β-palladium monohydride by r²SCAN+D4 → volume per atom 8 Å³/atom; vs experimental value: volume = 8.52 Å³/atom (diffraction)
CsCl-type IrAl by r²SCAN0 → volume per atom 13 Å³/atom
Zn2P2S6 (space group C2/m) by PBE0 → volume per atom 23 Å³/atom
L10 TiRh by r²SCAN0 → volume per atom 14 Å³/atom; vs experimental value: volume = 14.60 Å³/atom (diffraction)